Crystal & Symmetry & Case & experiment & Functional & Remark & Highest phonon wavenumber at q = 0 (without LO–TO splitting) [1/cm] \\
\hline
cubic In₂IrLi & Fm3̄m, No. 225 & - & - & DFT (PBEsol) & without LO-TO splitting & 329 \\
CrB-type SiZr & - & - & - & PET-OMAD-S (machine-learned potential) & without LO-TO splitting & 393 \\
tetragonal Co₂NbSi₂ & I4/mmm, No. 139 & - & - & DFT (PBEsol) & without LO-TO splitting & 563 \\
SiGe3 & R3m & +3% biaxial strain in the (0001) plane & - & MACE-MPA-0 (machine-learned potential) & without LO-TO splitting & 328 \\
orthorhombic MoO₈V₂ & Cmm2, No. 35 & -1.5% uniaxial strain parallel to [010] & - & r2SCAN meta-GGA & without LO-TO splitting & 1020 \\
tetragonal CdIn₂LaZn & I4mm, No. 107 & - & - & SevenNet-0 (machine-learned potential) & without LO-TO splitting & 185 \\
Ga2NAs & P-4m2 & on the lattice of Ga2NP & - & SevenNet-l3i5+D3(BJ) (machine-learned potential) & without LO-TO splitting & 452 \\
tetragonal AsBaHHg & P4/nmm, No. 129 & -1.5% (001) biaxial strain, out-of-plane dimension fixed & - & HSE03 & doubtful: it relaxed to a cell whose proportions differ from the given one's by over 8%; without LO-TO splitting & 787 \\
orthorhombic B₂NiW₂ & Immm, No. 71 & - & - & PET-OMAD-S (machine-learned potential) & without LO-TO splitting & 666 \\
orthorhombic In₄P₃Sb & Amm2, No. 38 & +1.5% (100) biaxial strain & - & r2SCAN meta-GGA & without LO-TO splitting & 298 \\
tetragonal CuTe₂Tl & I4̄2d, No. 122 & - & - & DFT (PBEsol) & without LO-TO splitting & 183 \\
monoclinic Si₃Sn & Cm, No. 8 & -1.5% (001) biaxial strain & - & r2SCAN meta-GGA & without LO-TO splitting & 504 \\
tetragonal AsLiSr & P4/nmm, No. 129 & - & - & PET-OMat-S (machine-learned potential) & without LO-TO splitting & 381 \\
tetragonal AgHfZr & P4/nmm, No. 129 & - & - & PET-OMAD-S (machine-learned potential) & without LO-TO splitting & 169 \\
tetragonal Bi₃O₂S₃ & I4/mmm, No. 139 & -3% uniaxial strain parallel to [100] & - & r²SCAN+D3(BJ) & without LO-TO splitting & 534 \\
HfTiIn & P4/nmm & - & - & PET-OMat-S (machine-learned potential) & without LO-TO splitting & 200 \\
zincite (OZn) & - & -3% (101̄0) biaxial strain & OZn (P63mc): highest zone-centre phonon = 552 cm⁻¹ (the silent B1 mode, at 10 K, by inelastic neutron scattering, on a single crystal) & Tersoff (force field) & without LO-TO splitting & 696 \\
rhombohedral Cl₆LuNa₃ & R3, No. 146 & - & - & r2SCAN meta-GGA & without LO-TO splitting & 271 \\
orthorhombic Cl₃FRb₂V & Immm, No. 71 & uniaxial strain ∥ [001]: +2.4%, transverse dimensions constant & - & HSE06 hybrid DFT & not the ground state; without LO-TO splitting & 339 \\
rhombohedral BrH₃S & R3m, No. 160 & - & - & r²SCAN+D3(BJ) & doubtful: it relaxed to a cell whose proportions differ from the given one's by over 8%; without LO-TO splitting & 2158 \\
orthorhombic O₄Pb₃ & Pbam, No. 55 & +0.75% (100) biaxial strain & unstrained O4Pb3 (minium, P42/mbc): highest zone-centre phonon = 548 cm⁻¹ (powder, 295 K, micro-Raman) & r2SCAN meta-GGA & without LO-TO splitting & 511 \\
tetragonal CoGeIrTi & I4̄m2, No. 119 & +2% uniaxial strain parallel to [001] & - & r2SCAN meta-GGA & without LO-TO splitting & 300 \\
HfIrAgSn & I-4m2 & - & - & PET-OMAD-S (machine-learned potential) & doubtful: it relaxed to a cell whose proportions differ from the given one's by over 8%; without LO-TO splitting & 150 \\
trigonal AsGaInP & P3m1, No. 156 & +1.6% (101̄0) biaxial strain, out-of-plane dimension fixed & - & PET-OMAD-S (machine-learned potential) & without LO-TO splitting & 334 \\
SrAgSCl & P4/nmm & +2.4% uniaxial strain along [001], other dimensions held & - & r2SCAN meta-GGA & without LO-TO splitting & 269 \\
ilmenite NiO₃Ti & - & - & highest zone-centre phonon = 705 cm⁻¹ (powder, Raman spectroscopy) & DFT (PBEsol) & not the ground state; without LO-TO splitting & 659 \\
rhombohedral Al₂GaInO₆ & R3̄, No. 148 & - & - & PET-OMAD-S (machine-learned potential) & without LO-TO splitting & 681 \\
orthorhombic Ca₂Sb₂Sn & Immm, No. 71 & - & - & DFT (PBEsol) & without LO-TO splitting & 192 \\
GaAlP2 & R3m & - & - & DFT (PBEsol) & without LO-TO splitting & 437 \\
cubic MnPbPd₂ & Fm3̄m, No. 225 & - & - & DFT (PBEsol) & without LO-TO splitting & 162 \\
monoclinic Al₃As₂InSb₂ & Cm, No. 8 & +0.8% (010) biaxial strain & - & PET-MAD-S 1.6+D3(BJ) (machine-learned potential) & without LO-TO splitting & 353 \\
SrMgSe2 & R3m & - & - & DFT (PBEsol) & without LO-TO splitting & 272 \\